Within DFT-LDA, a (1 1 1) slab of Ir2P (Fm-3m) (film thickness 16.1 Å) (remark: doubtful: it includes the strain energy of another functional's geometry) is found to have an E_surf of 2.7 J m⁻².

Within DFT (PBEsol), a (0 1 0) slab of ordered WGe0.5Si1.5 (Amm2) (film thickness 9.1 Å) is found to have an E_surf of 2.3 J m⁻².

Within DFT (PBE), a (0 1 0) slab of PtNiSi2 (Pmc21) (film thickness 5.8 Å) is found to have a density of states within about 0.2 eV of the Fermi energy of 0.631 states/eV per atom.

Within MACE-MPA-0+D3(BJ) (machine-learned potential), an isolated sheet of ordered Sb2S1.5Te1.5 (Cm) (2-layer stack) is found to have a cleaving energy of 0.4 J m⁻².

Substitutional arsenic on the tellurium site (next to 3 Sb) in ScGe2SbTe5 (P3m1) (substituted fraction x = 1/20) was studied in rVV10, where its lattice constant a equals 4.240 Å, its c-axis lattice parameter equals 17.54 Å, its mean dopant–neighbour distance over the 3 closest atoms equals 2.780 Å and its change in average atomic volume equals -0.515 %.

Within RPBE, a (100)-oriented film of Ga2O3 (approximately 12 Å thick) is found to have a conduction band minimum below the vacuum level of 4.5 eV.

A (10-10) slab of epsilon-TaN (P-62m) (film thickness 12.0 Å) was studied in DFT (PBEsol), where its average nearest-neighbor distance equals 2.076 Å, its film thickness measured between the outermost atomic centers equals 10.13 Å and its minimum nearest-neighbour distance equals 2.039 Å.

Within DFT (PBE), substitutional lead on the silver site in AgCuO (Cmme) (substituted fraction x = 1/8) is found to have a lattice constant a of 6.081 Å, a b of 7.579 Å, a c-axis lattice parameter of 4.312 Å, a mean dopant–neighbour distance over the 2 closest atoms of 2.465 Å and a change in average atomic volume of 3.400 %.

Hf3VO8 (Cm) was studied in WC, where its net spin moment equals 0.1 μB/atom.

CaZnHf2O4F4 (Cm) was studied in DFT (PBE), where its conduction-band effective mass equals 0.63 m_0.

Within DFT (PBE), Ti substituting for V in VW (Cmmm) (6.25% Ti) is found to have a lattice constant a of 3.098 Å, a b of 4.469 Å, a c-axis lattice parameter of 4.309 Å, a mean dopant–neighbour distance over the 8 closest atoms of 2.718 Å and a change in average atomic volume of 0.517 %.

Within WC, Li3Ga2AlS6 (C2/m) (remark: doubtful) is found to have a hole effective mass (harmonic mean over directions) of 0.581 m_0.

Within r2SCAN meta-GGA, a (1 0 0) slab of GaAl2As3 (I-4m2) (film thickness 8.0 Å) (remark: doubtful: it includes the strain energy of another functional's geometry) is found to have an E_surf of 0.8 J m⁻².

Within DFT (PBEsol), a (0 1 0) slab of wolframite InTaO4 (film thickness 17.4 Å) is found to have a calculated energy gap of 3.1 eV.

MgAl7 (P-6m2) was studied in DFT-LDA, where its density of states within about 0.4 eV of the Fermi energy equals 0.402 states/eV per atom.

Within DFT-LDA, Rh2CoNiTi4 (P4/mmm) is found to have a density of states within about 0.4 eV of the Fermi energy of 1.237 states/eV per atom, a spin polarization near E_F of 1.57 % and a largest atomic spin magnetic moment of 0.509 μ_B.

A (0 0 1) slab of Ni3Al4 (C2/m) (film thickness 13.6 Å) was studied in vdW-DF2, where its workfunction equals 4.2 eV.

A (11-20) slab of InAlPSb (R3m) (film thickness 10.8 Å) was studied in PW91, where its conduction band minimum below the vacuum level equals 4.1 eV.

Within DFT (PBEsol), neutral lithium in an interstitial position in ordered Ge0.4Si0.6 (R3m) (supercell of 40 atoms, under silicon-rich conditions) (remark: doubtful: it includes the strain energy of another functional's geometry) is found to have a defect formation energy of 0.0 eV.

A neutral phosphorus self-interstitial in Ga6PAs2Sb3 (Pm) (24-atom supercell) was studied in DFT (PBE) (remark: doubtful), where its net spin magnetization integrated over the cell equals 0.115 μ_B and its largest atomic spin magnetic moment equals 0.026 μ_B.

TaWSi4 (Cmmm) was studied in RPBE, where its density of states within about 0.4 eV of the Fermi energy equals 0.250 states/eV per atom.

The (001) surface of rock-salt YBi (Fm-3m) (15.6 Å film) was studied in DFT (PBEsol), where its density of states within about 0.2 eV of the Fermi energy equals 0.138 states/eV per atom.

A (10-10) slab of wurtzite GaN (P63mc) (film thickness 5.5 Å) was studied in revPBE+D3(BJ), where its conduction band minimum below the vacuum level equals 3.4 eV. Measurements on it find an electron affinity of 4.06 eV ((10-10) face, scanning tunnelling spectroscopy in vacuum).

A neutral As vacancy in K4BePAs (R3m) (28-atom cell, from the pure elements) was studied in PBE+D3 (remark: doubtful: it includes the strain energy of another functional's geometry), where its defect formation energy equals 3.8 eV.

A (1 0 0) slab of AgCuIn4 (I422) (film thickness 6.8 Å) was studied in revPBE, where its density of states within about 0.2 eV of the Fermi energy equals 0.385 states/eV per atom.

Co substituting for Ga in luzonite-type Ga3InP4 (P-43m) (1 in 12) was studied in DFT (PBEsol), where its lattice constant a equals 5.515 Å, its mean dopant–neighbour distance over the 4 closest atoms equals 2.196 Å and its change in average atomic volume equals -1.711 %.

Neutral oxygen in an interstitial position in HfTaNbC3 (I4mm) (supercell size: 30 atoms, reference: pure elements) was studied in MACE-MPA-0 (machine-learned potential), where its defect formation energy equals 1.7 eV.

Zn2SO (P4/mmm) was studied in DFT (PBEsol), where its volume per atom equals 13 Å^3/atom.

Within SevenNet-l3i5 (machine-learned potential), ZnGaAlO4 (Imma) is found to have a volume per atom of 10 Å^3/atom.

CoFe (R-3m) was studied in DFT (PBE), where its net spin moment equals 2.1 μB/atom. When CoFe (Pm-3m) is measured, the saturation moment per atom is 2.5 μB (0 K).

A (1 1 0) slab of Heusler MnRh2Sn (Fm-3m) (film thickness 4.4 Å) was studied in r2SCAN meta-GGA, where its density of states within about 0.2 eV of the Fermi energy equals 0.559 states/eV per atom, its spin polarization near E_F equals 1.29 % and its largest atomic spin magnetic moment equals 4.101 μ_B.

Within DFT-LDA, B substituting for Ge in α-quartz GeO2 (P3121) (1 in 9) (remark: doubtful: it includes the strain energy of another functional's geometry) is found to have a substitution energy of -0.2 eV.